Computed values

BaWS$_{4}$ in I4$_{1}$/a, #88; PET-OMat-S (machine-learned potential) (remark: without LO-TO splitting); highest zone-center phonon frequency 468 cm⁻¹
YAgAu2 in I4/mmm; DFT-PBEsol; volume 19.5 Å³ per atom
BaAgCuSi in R3m, #160; DFT-PBEsol; elastic Debye temperature 237.6 K
Hf$_{2}$N in P$\bar{3}$m1, #164; DFT-PBEsol; resistivity at 300 K 43.6 μΩ cm
Cs$_{4}$BiSb$_{3}$N$_{4}$ in Cm, #8; PET-OMAD-S (machine-learned potential); bulk modulus 6 GPa
Rb$_{2}$Cd$_{2}$F$_{4}$BrCl in I4mm, #107; r²SCAN+D4; formation energy -2.34 eV per atom
Li$_{2}$TeIBr$_{5}$ in Cm, #8, -1% strain applied along the [100] axis; rVV10; calculated smallest direct gap 1.806 eV
AlIn3P2AsSb in P1, +1% uniaxial strain along [010]; hybrid DFT (HSE06); lattice constant a 5.987 Å; lattice constant b 6.072 Å; lattice constant c 7.298 Å; density 4.832 g/cm³; mean distance to the nearest neighbour 2.500 Å; shortest distance from As to its first shell of neighbours 2.495 Å
SrCa$_{2}$NAs in P4/mmm, #123; WC (remark: doubtful: the gap is so narrow that the bands may be inverted); mean electron effective mass 0.12 electron masses
Sn$_{2}$GeSi in C2, #5; PET-OMat-S (machine-learned potential); lowest optical phonon at the zone centre (negative if imaginary) 55.25 cm⁻¹
cubic CsTaO$_{3}$; rMS-RPBEl; volume 14.2 Å³ per atom
Ag2AlCl6Na in R3, rhombohedral; DFT (r2SCAN) (remark: without LO-TO splitting); highest zone-center phonon frequency 329 cm⁻¹
CsAcSeTe in R3m, #160, -1.6% strain applied along the [0001] axis; hybrid DFT (HSE06); calculated band gap 2.72 eV
SrCa3Ag8 in Cm; DFT (r2SCAN); density of states within about 0.4 eV of the Fermi level 0.368 states/eV per atom; highest zone-centre vibration of the computed cell 180.2 cm⁻¹; energy of mixing from CaAg2 and SrAg2 in the Imma structure 5.285 meV/atom
Cd2AlBiO6 in R3; DFT (r2SCAN); lattice constant a 5.357 Å; lattice constant c 14.99 Å; density 7.445 g/cm³; mean distance to the nearest neighbour 2.008 Å
InGa$_{3}$AlP$_{5}$ in R3m, #160; B3LYP; calculated smallest direct gap 2.054 eV
As$_{2}$Se$_{3}$ in P$\bar{3}$m1, #164; r²SCAN+rVV10; volume 23.4 Å³ per atom [measured: As2Se3 (P21/c): volume = 25.62 Å³/atom (diffraction)]
Mg2BeHgZn2Te6 in C2, No. 5, [100], [010] shear strain component = +4.5%; hybrid DFT (HSE06); calculated band gap 1.95 eV
InAl$_{2}$N$_{3}$ in I$\bar{4}$m2, #119, -3% strain applied along the [110] axis; hybrid DFT (HSE06); calculated band gap 2.88 eV
W$_{5}$Cr in P4/mmm, #123; HISS; bulk modulus 336 GPa
Ti2RuNiAl2 in P-6m2; LAK (remark: doubtful: it includes the strain energy of another functional's geometry); formation energy -0.51 eV per atom
Rb2AuCuSe2 in C2/m; optB88-vdW; volume 34.4 Å³ per atom
PrYO2 in R-3m; HISS; net magnetic moment 0.50 μB per atom
LaAu$_{4}$Ag$_{2}$ in I4/mmm, #139; DFT (r2SCAN); resistivity at 300 K 26.5 μΩ cm